Calculated properties

Compound  Symmetry  Functional  Result  measured
tetragonal KMgBi  #129  DFT-r2SCAN  calculated bandgap 1.0 eV  band gap 0.02 eV (single crystal, 5.2 K, scanning tunnelling spectroscopy)
tetragonal RuSi$_{2}$  #123  DFT-PBEsol  cell volume per atom 14 Å³/atom  -